Computed values

formula, symmetry, case, method, theoretical band gap [eV], experiment
HfNi2Sn2Zr, R3m, (11-20) plane strained biaxially by +4.5%, DFT (PBE), 0.00, -
alpha-cristobalite O2Si, -, (001) plane strained biaxially by +1.5%, HSE03, 7.02, "unstrained O2Si (quartz, P3121): band gap = 9.0 eV (approximate)"
Bi2Te3, -, "2D sheet, in-plane strain: +2%, biaxial", HSE06@PBE, 1.17, -
B4 MgO, -, -, hybrid DFT (HSE06), 5.01, MgO (Fm-3m): band gap = 7.8 eV (direct)
wurtzite CdTe, -, -, DFT (PBE), 0.80, "CdTe (wurtzite, P63mc): band gap = 1.53 eV (nanostructure, micro-photoluminescence)"
cubic BaTiO3, Pm-3m, -, hybrid DFT (HSE06), 3.13, "band gap = 3.41 eV (thermal gap from high-temperature equilibrium conductivity (above 600 C), conductivity minimum vs PO2)"
HfTaSi, Pnma, -, LAK, 0.00, -
ordered Ge0.5Si2.5N4, Pm, (100) plane strained biaxially by -2.25%, GFN1-xTB (tight binding), 4.12, -